Computed values

SCAN run on Ba2Lu2O5 (C2/m) (remark: doubtful) finished: harmonic mean of the directional hole effective masses = 1.568 m_e
BEEF-vdW run on Ca2IrO4 (I4/mmm) (remark: without LO-TO splitting) finished: ω_max(Γ) = 709 cm^-1
r²SCAN run on niobium arsenide (I41md) finished: enthalpy of formation = -0.80 eV/atom
r²SCAN run on Sr-Mg-Ag compound SrMg2Ag4 (I4/mmm) finished: enthalpy of formation = -0.23 eV/atom
LDA+U run on iron oxybromide (P2/c) finished: maximum spin magnetic moment on a single atom = 3.955 μB
SCAN run on Hf-Ti-Sn compound HfTi3Sn2 (P-3m1) (remark: doubtful: the average over energy may be far from the value at the Fermi level itself, and can even change the other way) finished: near-Fermi-level density of states (DOS, window half-width ≈ 0.4 eV) = 0.809 states/eV per atom
r2SCAN-L run on Au-Ag-Cu-In compound Au2AgCu2In (P-6m2) finished: near-Fermi-level density of states (DOS, window half-width ≈ 0.2 eV) = 0.295 states/eV per atom
LDA run on Au-Pt compound Au7Pt2 (P-31m) finished: near-Fermi-level density of states (DOS, window half-width ≈ 0.2 eV) = 0.428 states/eV per atom
GGA-PBEsol run on calcium nitride chloride (R-3m) (remark: without LO-TO splitting) finished: ω_max(Γ) = 431 cm^-1
RS-DDH run on C22H12S4 (P-1), P = 1 GPa finished: theoretical E_g^dir = 2.888 eV
HSE06 run on α-MoO3 (Pnma), +2.4% biaxial strain in the (010) plane finished: theoretical E_g^dir = 4.475 eV [experimental value: MoO3 (orthorhombic alpha-MoO3, Pnma): smallest direct gap = 3.2 eV (nanostructure, diffuse reflectance spectroscopy)]
HSE12s run on FeGaO4 (I41md), +0.8% biaxial strain in the (001) plane finished: theoretical bandgap energy = 0.00 eV
AM05+SOC run on lead metastannate (R-3c), P = 6 GPa finished: theoretical E_g^dir = 2.590 eV [experimental value: PbSnO3 (Fd-3m) at ambient pressure: band gap = 2.8 eV (powder, UV-vis diffuse reflectance)]
HSE06 run on Hf-Ti-Ag compound HfTiAg (P4/mmm) (remark: doubtful: it includes the strain energy of another functional's geometry) finished: enthalpy of formation = -0.05 eV/atom
r²SCAN run on Co-Pd compound CoPd (R-3m), P = 10 GPa finished: total magnetic moment per atom = 1.12 μB/atom [experimental value: CoPd (phase not stated) at ambient pressure: saturation moment per atom = 1.16 μB]
PET-OMAD-S (machine-learned potential) run on gold silver antimonide Au2Ag6Sb (Immm) finished: softest optical mode frequency at q = 0 (negative if unstable) = 54.55 cm^-1
GGA-PBEsol run on Fe2CoPd (Cmmm) finished: longest Pd bond length in the first coordination shell = 3.171 angstrom
r²SCAN run on magnesium cobalt zinc silicide MgCo2Zn3Si2 (P3m1), at the lattice parameters of MgRh2Zn3Si2 finished: theoretical bandgap energy = 0.00 eV
HSE06 run on indium silver cobalt antimonide In3Ag2Co2Sb3 (P3m1), P = 8 GPa finished: theoretical bandgap energy = 0.00 eV
r²SCAN run on magnesium indium selenide (P-42m) finished: stiffness matrix element C33 = 44.33 GPa, stiffness matrix element C44 = 23.74 GPa, Poisson's ratio from the Hill-averaged bulk and shear moduli = 0.285, polycrystalline longitudinal elastic wave velocity v_l = 3.517 km s⁻¹, transverse sound velocity v_t of the polycrystalline aggregate = 1.929 km s⁻¹, Debye temperature from elastic wave velocities = 209.4 K
PBEsol+DMFT run on ZrCoGa5 (P4/mmm) finished: theoretical bandgap energy = 0.00 eV
mBEEF run on lead iron tantalate (Pmm2), -1% uniaxial strain parallel to [001] (remark: not the ground state) finished: total magnetic moment per atom = 0.50 μB/atom
HSE06 run on LaOsAl4 (Pmma), +1.2% biaxial strain in the (010) plane finished: near-Fermi-level density of states (DOS, window half-width ≈ 0.4 eV) = 0.313 states/eV per atom
r²SCAN run on Nb-Fe-Cu compound Nb3FeCu (Fmmm) finished: longest Nb bond length in the first coordination shell = 3.216 angstrom
SCAN+rVV10 run on Rh-Al compound Rh5Al3 (Cmmm), at the lattice parameters of Pd5Al3 finished: near-Fermi-level density of states (DOS, window half-width ≈ 0.2 eV) = 0.757 states/eV per atom
GGA-PBEsol run on indium aluminum selenide In2AlSe4 (I-4), biaxially strained by +0.75% in the (001) plane finished: theoretical bandgap energy = 0.00 eV
LDA run on W-Mo compound W2Mo3 (C2/m), at the lattice parameters of Nb2Mo3 finished: near-Fermi-level density of states (DOS, window half-width ≈ 0.2 eV) = 0.565 states/eV per atom
r²SCAN run on calcium orthostannate (I4/mmm), P = 16 GPa (remark: doubtful: two programs disagree under PBEsol) finished: stiffness matrix element C11 = 388.1 GPa, Poisson's ratio from the Hill-averaged bulk and shear moduli = 0.306, polycrystalline longitudinal elastic wave velocity v_l = 8.095 km s⁻¹
LDA run on manganese cadmium germanide Mn3CdGe2 (P6/mmm) finished: stiffness matrix element C13 = 84.42 GPa, stiffness matrix element C33 = 259.0 GPa, stiffness matrix element C44 = 82.64 GPa, maximum spin magnetic moment on a single atom = 1.834 μB, magnetocrystalline anisotropy K per atom (K > 0 for an easy axis) = -0.068 meV per atom, E_MCA/V (easy axis positive) = -0.732 MJ/m³
vdW-DF-cx run on V-Hg compound VHg (R-3m) (remark: not the ground state) finished: near-Fermi-level density of states (DOS, window half-width ≈ 0.2 eV) = 1.129 states/eV per atom, avg. Fermi velocity v_F = 2.775 10⁵ m/s, spin polarization P close to the Fermi level = 8.52 %, maximum spin magnetic moment on a single atom = 0.554 μB
r²SCAN run on NaNdO2 (R-3m), at 9 GPa finished: total magnetic moment per atom = 0.75 μB/atom
HSE06 run on La4GeAsTe2 (P2/m), -1% biaxial strain in the (010) plane finished: volume per atom = 31.6 Å³/atom